Simulation summary

## Pb3MgSr2 (Cm)
PBEsol results
bulk modulus B0: 33 GPa

## ordered Hf0.5Ti0.5O2 (Pm)
MACE-MPA-0 (machine-learned potential) results
bulk modulus B0: 169 GPa
measured: Hf0.5Ti0.5O2 (columbite-type (alpha-PbO2), disordered cations, Pbcn): bulk modulus 147 GPa (ceramic, 300 K, high-pressure x-ray diffraction)

## GaCd5Mn2 (Pbam)
PET-OMat-S (machine-learned potential) results
bulk modulus B0: 55 GPa

## Sc3Ca2Se6 (C2/m), using the Ca2Sc3S6 cell parameters
r²SCAN results
bulk modulus B0: 92 GPa

## Mg2La2Sb2As (I4/mmm)
r²SCAN results
bulk modulus B0: 54 GPa

## BaSrCa2Zn4Ge4 (C2/m)
PET-MAD-S 1.6 (machine-learned potential) results
bulk modulus B0: 52 GPa

## ordered Mg0.25Zn0.75Pd (P4/mmm)
MACE-MPA-0 (machine-learned potential) results
bulk modulus B0: 114 GPa

## Zn4CdSeTe4 (Imm2)
r²SCAN results
bulk modulus B0: 50 GPa